Calculated properties

| crystal | space group | system | method | remark | calculated band gap [eV] | experiment |
|---|---|---|---|---|---|---|
| (010) Zr₂Pt₂Ga surface | C2/c, No. 15 | film 8.4 angstroms in thickness | vdW-DF2 | - | 0.00 | - |
| (100) Zr₃Ta₂C₅ surface | C2/m, No. 12 | film 14.0 angstroms in thickness | r2SCAN+SOC | - | 0.00 | - |
| (101) Sc₅Ag₄Zn surface | P4/mmm, No. 123 | film 9.9 angstroms in thickness | GGA-PBEsol | - | 0.00 | - |
| (010) CrCoP surface | Pnma, No. 62 | film 3.5 angstroms in thickness | r²SCAN | - | 0.00 | - |
| (110) MgIr₄ surface | I4/m, No. 87 | film 17.2 angstroms in thickness | GGA-PBEsol | - | 0.00 | - |
| SrAu₄ZnIn | - | (100) film, approximately 7 Å thick | GGA-PBEsol | - | 0.00 | - |
| (112̄0) Zr₂InN surface | R3̄m, No. 166 | film 6.5 angstroms in thickness | HSE12s | - | 0.00 | - |
| TaCo2Al | Fm-3m | (110) surface, 4.2 Å film | HSE | - | 0.00 | - |
| (010) Ti₂HgBr₄ surface | C2/m, No. 12 | film 6.9 angstroms in thickness | HISS | - | 1.56 | - |
| BaRh₂Ge₂ | I4/mmm, No. 139 | - | HISS | - | 0.00 | - |
| KAgF₅ | - | (100) film, film thickness ~13 Å, plane indexed on the ordered lattice | HSE | - | 0.00 | - |
| RuB2 | - | (110) film, about 7 Å thick, with Al for the outermost B | GGA-PBEsol | - | 0.00 | - |
| rock-salt lithium fluoride | - | - | WC | - | 9.22 | band gap = 13.6 eV (NaCl structure) |
| CsHg₂GaSe₄ | - | (001) film, film thickness ~9 Å, plane indexed on the ordered lattice | HISS | - | 2.99 | - |
| ordered Ga₀.₆Al₀.₄As₀.₈Sb₀.₂ | C2, No. 5 | - | B1WC | - | 1.28 | - |
| KTaO₃ (KTO) | C2/c, No. 15 | (010) facet, film 10.6 angstroms in thickness | HSE | - | 4.82 | bulk KTaO3 (Pm-3m): band gap = 3.5 eV (powder, diffuse reflectance) |
| (110) Ti₃Ir surface | Fm3̄m, No. 225 | film 4.4 angstroms in thickness | GGA-PBEsol | - | 0.00 | bulk Ti3Ir (A15, Pm-3n): band gap = 0 eV (a metal, no gap) |
| Zr2MoGe6 | C222 | (001) surface, 6.9 Å film | PBEsol+DMFT | - | 0.00 | - |
| LaY4Al2 | - | (11-20) film, about 8 Å thick (on the ordered crystal's own axes), with In for the outermost Al | HSE | - | 0.00 | - |
| (100) Ta₄Ru surface | I4/m, No. 87 | film 3.6 angstroms in thickness | HSE12s | - | 0.00 | - |
| (001) Ag₂Te₃ surface | Immm, No. 71 | film 9.9 angstroms in thickness | HSE | - | 0.00 | - |
| (100) BaMgAsF surface | P4/nmm, No. 129 | film 8.7 angstroms in thickness | HSE | - | 1.88 | - |
| LaLuO₃ (lanthanum lutetium oxide) | R3̄, No. 148 | - | SCAN | - | 4.31 | LaLuO3 (perovskite, Pnma): optical gap = 5.6 eV |
| CrIrCo2 | Cmcm | (001) surface, 4.0 Å film | GGA-PBEsol | doubtful | 0.00 | - |